DFT results

triclinic C₂₈H₃₈Br₂Cu₂N₂P₂PtS₂ (P1̄, No. 2)
functional: r²SCAN+rVV10
average atomic basin volume of nitrogen from Bader analysis: 22.4 Å3
average atomic basin volume of hydrogen from Bader analysis: 6.6 Å3
average atomic basin volume of platinum from Bader analysis: 24.5 Å3
average atomic basin volume of copper from Bader analysis: 15.5 Å3
average atomic basin volume of carbon from Bader analysis: 11.5 Å3
average atomic basin volume of phosphorus from Bader analysis: 9.5 Å3

CsAg3Br6 (P1)
functional: r²SCAN+rVV10
average volume per atom: 29.5 Å^3/atom

Ca2GaGeP (P21/m)
functional: r²SCAN+rVV10
K/μ: 1.64
longitudinal speed of sound: 4.80 km/s
transverse sound velocity: 2.78 km/s
Debye-averaged speed of sound: 3.09 km/s
Θ_D: 316 K
glass limit of κ_lat: 0.68 W/m-K

orthorhombic LaSn₂Bi₃ (Pmc2₁, No. 26)
functional: r²SCAN+rVV10
plasma energy ħω_p: 1.71 eV
rms electron group velocity at E_F: 4.11 ×10⁵ m/s
ρ_0 × λ: 73.6 ×10⁻¹⁶ Ω m²
minimum plasma frequency: 1.41 eV
highest plasma frequency ω_p in any direction: 1.95 eV
product of resistivity and electron mean free path along the most favourable axis: 51.7 ×10⁻¹⁶ Ω m²

perovskite rubidium manganese fluoride
functional: r²SCAN+U
stiffness matrix element C11: 122 GPa
stiffness matrix element C12: 42.6 GPa
stiffness matrix element C44: 30.1 GPa
experimental value: C11 = 117.4 GPa (single crystal, 300 K, sound velocity), C12 = 42.2 GPa (single crystal, 300 K, sound velocity), C44 = 32 GPa (298 K, Brillouin light scattering)

tetragonal K₂Li(NH₂)₃ (P4₂/m, No. 84)
functional: r²SCAN shifted to the HSE06 gap
n_∞: 1.58
ε_∞: 2.50
real part of the complex refractive index at 589 nm: 1.61
double refraction at long wavelengths: 0.016
birefringence at a wavelength of 589 nm: 0.020
Abbe value: 31

orthorhombic YZn₃As₃ (Pnma, No. 62)
functional: r2SCAN
average volume per atom: 20.3 Å^3/atom

Ag3MoO3F3 (R3)
functional: r2SCAN
per-atom electron population of the occupied F(2p) states: 5.7
F 2p-band center vs. VBM (occupied states): -4.21 eV

orthorhombic CaRu₂CP (Cmcm, No. 63)
functional: r2SCAN
NN Ru–C separation: 1.84 angstrom
NN Ru–P separation: 2.42 angstrom
NN Ca–C separation: 2.64 angstrom

monoclinic CoCrS₃ (P2₁/m, No. 11)
functional: r2SCAN
E_form: -0.73 eV per atom

tetragonal Ba₂Ga₃Ge₅ (P4̄m2, No. 115)
functional: r2SCAN
average volume per atom: 23.2 Å^3/atom

cubic silver selenide (Ag₂Se) (Fm3̄m, No. 225)
functional: r2SCAN
E_form: -0.09 eV per atom
experimental value: Ag2Se (P212121): formation enthalpy = -0.15 eV/atom (298 K, thermochemical tables)

monoclinic Ag₂In₂GeSe₆ (Cc, No. 9)
functional: r²SCAN+rVV10
energy separation between the two highest valence bands: 0.07 eV

K2Li2ZrSe4 (C2/m)
functional: r2SCAN
electron density-of-states effective mass: 1.4 m₀
N_C (300 K): 4.3e+19 cm⁻³
energy of the next conduction band above the lowest one: 1.13 eV
valence-band hole effective mass: 0.76 m₀
density of states effective mass of holes: 1.9 m₀
effective valence band density of states (300 K): 6.7e+19 cm⁻³

monoclinic LiZr(CO₃)(PO₄) (P2₁, No. 4)
functional: r2SCAN
electron band mass: 5.30 m₀

orthorhombic AgZrF₅ (Immm, No. 71)
functional: r2SCAN
electron density-of-states effective mass: 0.69 m₀
N_C (300 K): 1.4e+19 cm⁻³
energy of the next conduction band above the lowest one: 0.22 eV
valence-band hole effective mass: 3.1 m₀
density of states effective mass of holes: 7.8 m₀
effective valence band density of states (300 K): 5.5e+20 cm⁻³

rhombohedral PmCl₂F (R3m, No. 160)
functional: r²SCAN+rVV10
average volume per atom: 22.5 Å^3/atom

monoclinic Ag₃TeSe₂ (C2/m, No. 12)
functional: r²SCAN+rVV10
interband contribution to ε_2 at 3 eV: 6.6
interband contribution to ε_2 at 5 eV: 6.7

orthorhombic La₂Mg₄IrPt (Amm2, No. 38), Ir-193 Moessbauer spectrometry
functional: r2SCAN
Ir IS vs. Ir metal: 1.72 mm/s

NbNi4In (Cmcm)
functional: r2SCAN
interband contribution to ε_2 at 3 eV: 23
interband contribution to ε_2 at 5 eV: 7.7

triclinic AgTa₂F₁₂ (P1̄, No. 2)
functional: r²SCAN+rVV10
saturation magnetisation μ_0M_s: 0.056 T

orthorhombic AuAlS₂ (Pccm, No. 49)
functional: r²SCAN+rVV10
stiffness matrix element C11: 22.3 GPa
stiffness matrix element C12: 29.3 GPa
stiffness matrix element C13: 12.8 GPa
stiffness matrix element C22: 96.2 GPa
stiffness matrix element C23: 16.1 GPa
stiffness matrix element C33: 110 GPa

monoclinic RbTlSiTeSe₂ (C2/m, No. 12)
functional: r²SCAN+rVV10
per-atom electron population of the occupied Rb(4p) states: 6.0
Rb 4p-band center vs. VBM (occupied states): -10.82 eV
per-atom electron population of the occupied Tl(6s) states: 1.9
Tl 6s-band center vs. VBM (occupied states): -4.42 eV
per-atom electron population of the occupied Tl(6p) states: 1.0
per-atom electron population of the occupied Si(3p) states: 2.4

NiCuZn5 (P4/mmm)
functional: r2SCAN
interband contribution to ε_2 at 0.5 eV: 89
interband contribution to ε_2 at 0.75 eV: 33
interband contribution to ε_2 at 1 eV: 17
interband contribution to ε_2 at 1.25 eV: 9.9
interband contribution to ε_2 at 1.5 eV: 6.7
interband contribution to ε_2 at 2 eV: 8.0

tetragonal LaIrSiH (P4/nmm, No. 129)
functional: r2SCAN
5d-projected local density of states at the Fermi level per eV per lanthanum atom: 0.78
4f-projected local density of states at the Fermi level per eV per lanthanum atom: 0.11
5d-projected local density of states at the Fermi level per eV per iridium atom: 0.26
3p-projected local density of states at the Fermi level per eV per silicon atom: 0.26
1s-projected local density of states at the Fermi level per eV per hydrogen atom: 0.024

tetragonal Mg₃Au₂Sn (P4/mmm, No. 123)
functional: r2SCAN
N(E_F) with SOC: 0.32 per eV per atom

tetragonal HfZrMnRu (P4mm, No. 99)
functional: r2SCAN
saturation magnetisation μ_0M_s: 0.32 T
spin polarization of the density of states at the Fermi level: -32 %

rhombohedral Ca₂P₂S₆ (R3̄, No. 148)
functional: r²SCAN+rVV10
NN P–S separation: 2.03 angstrom
NN Ca–S separation: 2.83 angstrom

orthorhombic SrAg₂SnS₄ (I222, No. 23)
functional: r2SCAN
energy separation between the two highest valence bands: 1.91 eV

monoclinic Sr₈Ca₂La (C2/m, No. 12)
functional: r2SCAN
stiffness matrix element C11: 24.4 GPa
stiffness matrix element C12: 12.1 GPa
stiffness matrix element C13: 3.6 GPa
stiffness matrix element C22: 16.7 GPa
stiffness matrix element C23: 11.7 GPa
stiffness matrix element C33: 25.7 GPa

monoclinic La₄RhPTe₂ (P2/m, No. 10)
functional: r²SCAN+rVV10
calculated density: 6.44 g/cm^3

cubic Hf₆AuSn (Pm3̄, No. 200)
functional: r2SCAN
E_form: -0.28 eV per atom